Simulation summary

r2SCAN gives P_O (site 2 of 3) in double perovskite calcium orthotellurate (1 in 24) a calculated widest band gap in the vicinity of the Fermi level of 1.829 eV and a calculated highest occupied to lowest unoccupied eigenvalue gap of 0.914 eV. r2SCAN gives Bi_Zn in Hg3ZnS2Se2 in Cmm2, No. 35 (1 in 4) a calculated widest band gap in the vicinity of the Fermi level of 0.572 eV and a calculated highest occupied to lowest unoccupied eigenvalue gap of 0.000 eV. HSE06 gives a sheet of PdSnSe4 a calculated widest band gap in the vicinity of the Fermi level of 1.212 eV and a calculated highest occupied to lowest unoccupied eigenvalue gap of 1.212 eV. HSE06 predicts that S_O (site 2 of 3) in SrHfV2O8 in C2/m, No. 12 (1 in 32) has a calculated widest band gap in the vicinity of the Fermi level of 3.882 eV and a calculated highest occupied to lowest unoccupied eigenvalue gap of 3.882 eV. HSE06 predicts that a sheet of WMoS3Se has a calculated widest band gap in the vicinity of the Fermi level of 2.223 eV and a calculated highest occupied to lowest unoccupied eigenvalue gap of 2.223 eV. evGW0@PBEsol gives In3Ga3Al2P8 in Pm a calculated widest band gap in the vicinity of the Fermi level of 1.845 eV and a calculated highest occupied to lowest unoccupied eigenvalue gap of 1.845 eV. DSH predicts that In_Si (site 1 of 2) in δ′-strontium metasilicate (1 in 8) (remark: doubtful) has a calculated widest band gap in the vicinity of the Fermi level of 5.266 eV. MGGAC gives Zn3Ta2O8 in C2/c, No. 15 a calculated widest band gap in the vicinity of the Fermi level of 4.392 eV and a calculated highest occupied to lowest unoccupied eigenvalue gap of 4.392 eV. When it is measured, the band gap is 4.5 eV (powder, UV-Vis diffuse reflectance). r2SCAN predicts that a neutral Rb vacancy in vacancy-ordered double perovskite Rb2TeI6 in P4/mnc (36-atom cell) has a calculated widest band gap in the vicinity of the Fermi level of 1.743 eV and a calculated highest occupied to lowest unoccupied eigenvalue gap of 0.000 eV. As measured, undoped Rb2TeI6 (P4/mnc) has an optical gap of 1.46 eV (300 K, diffuse reflectance). r2SCAN gives a neutral Al vacancy in Y2Sc3AlN6 in C2 (48-atom cell) (remark: doubtful: the moment doesn't fit the electron count, so bands are partly filled on this k-mesh) a calculated widest band gap in the vicinity of the Fermi level of 1.041 eV and a calculated highest occupied to lowest unoccupied eigenvalue gap of 0.000 eV. TM gives AuSbOS in P21, No. 4 a calculated widest band gap in the vicinity of the Fermi level of 1.585 eV and a calculated highest occupied to lowest unoccupied eigenvalue gap of 1.585 eV. HSE06 predicts that Ge3Si11 in Cm, No. 8 has a calculated widest band gap in the vicinity of the Fermi level of 1.127 eV and a calculated highest occupied to lowest unoccupied eigenvalue gap of 1.127 eV.